Calculated properties

Q: What does PET-MAD-S 1.6 (machine-learned potential) give for B2Ga2Al3As7 [R3m]?
A: The elastic constant C44 is 47.55 GPa, the Poisson's ratio (Hill average) is 0.234, the Vickers hardness (empirical estimate) is 7.685 GPa, the longitudinal speed of sound in a polycrystal is 5.711 km/s, the transverse speed of sound in a polycrystal is 3.365 km/s and the elastic Debye temperature is 407.4 K.

Q: What does r2SCAN give for tetragonal CdMgSSe [P-4m2]?
A: The energy of formation is -1.17 eV per atom.

Q: What does HSE06 give for monoclinic SrY2Te4 [P2/m]?
A: The energy of formation is -1.77 eV per atom.

Q: What does r2SCAN give for triclinic Mo3Se3S2Te [P1]?
A: The hole mass (harmonic mean over directions) is 0.518 m_e.

Task: estimate the PBEsol result for hexagonal BaPd3Ga2 [P6/mmm].
Answer: volume 18.7 Å³ per atom

Task: estimate the HSE06+D3(BJ) result for monoclinic AlSiS3 [C2/m].
Answer: bulk modulus 32 GPa

Q: What does LDA give for tetragonal Pb3CGe2 [I-4m2]?
A: The lowest optical phonon at the zone centre (negative if imaginary) is 32.60 cm⁻¹.

Task: estimate the PET-OMAD-S (machine-learned potential) result for trigonal Cd5ZnS2Te4 [P3m1].
Answer: elastic constant C44 13.01 GPa, Poisson's ratio (Hill average) 0.347, longitudinal speed of sound in a polycrystal 3.456 km/s, transverse speed of sound in a polycrystal 1.672 km/s and elastic Debye temperature 180.4 K

Q: What does OFR2 give for orthorhombic Ti3NbC3N [Amm2]?
A: The calculated band gap is 0.00 eV.

Task: estimate the r2SCAN+D3(BJ) result for beta-gallium(II) telluride (remark: without LO-TO splitting).
Answer: top optical phonon 288 cm⁻¹
As measured, GaTe (P63/mmc) has a highest zone-centre phonon of 287.3 cm⁻¹ (film, 9 nm, Raman).

Q: What does HSE06 give for tetragonal TiPtAu [P4/nmm]?
A: The density of states within about 0.2 eV of the Fermi level is 0.277 states/eV per atom.

Q: What does MACE-MPA-0+D3(BJ) (machine-learned potential) give for orthorhombic calcium tin oxide [Imma]?
A: The energy of formation is -2.51 eV per atom.

Task: estimate the vdW-DF3-opt1 result for rhombohedral Zn3In2Te2 [R-3m] (on the lattice of Ni3In2Te2) (remark: doubtful).
Answer: density of states within about 0.2 eV of the Fermi level 0.404 states/eV per atom

Task: estimate the r2SCAN result for YVO4 [I41/amd].
Answer: volume 13.3 Å³ per atom
In experiments on it, the volume is 13.28 Å³/atom (diffraction).

Task: estimate the r2SCAN result for monoclinic Nb2Ti2CN3 [Pm].
Answer: energy of formation -1.16 eV per atom

Task: estimate the LDA result for tetragonal K2CdSnS4 [I-4] (at 2 GPa).
Answer: volume 24.6 Å³ per atom

Q: What does r2SCAN give for Sc3Bi2S [Immm] (remark: without LO-TO splitting)?
A: The top optical phonon is 278 cm⁻¹.

Q: What does PBEsol give for KInS2 [P3m1] (remark: without LO-TO splitting)?
A: The top optical phonon is 286 cm⁻¹.

Task: estimate the PBEsol result for cubic SrTl [Pm-3m].
Answer: elastic constant C44 26.53 GPa, Poisson's ratio (Hill average) 0.254, longitudinal speed of sound in a polycrystal 2.678 km/s, transverse speed of sound in a polycrystal 1.538 km/s and elastic Debye temperature 159.3 K

Task: estimate the PBEsol result for Ta4Au [Fmmm] (-3% biaxial strain in the (010) plane, other dimensions held).
Answer: lowest optical phonon at the zone centre (negative if imaginary) 21.89 cm⁻¹

Task: estimate the r2SCAN result for cubic TaHfWMo [F-43m].
Answer: density 15.26 g/cm³, mean distance to the nearest neighbour 2.827 Å, lattice constant a 6.528 Å and mean distance from the Hf site to its 8 nearest neighbours 2.827 Å

Task: estimate the r2SCAN result for trigonal ordered AlP0.75Sb0.25 [P3m1] (on the lattice of Ga4P3Sb).
Answer: calculated smallest direct gap 0.877 eV

Q: What does r2SCAN give for scheelite-type BaMoO4 [I41/a]?
A: The volume is 16.8 Å³ per atom.
When it is measured, the volume is 16.67 Å³/atom (298 K, diffraction).

Task: estimate the r2SCAN result for orthorhombic Ga2Al2As3P [Fmm2].
Answer: density 4.202 g/cm³, mean distance to the nearest neighbour 2.407 Å, lattice constant a 7.951 Å, lattice constant b 7.952 Å, lattice constant c 11.23 Å and mean distance from the P site to its 4 nearest neighbours 2.382 Å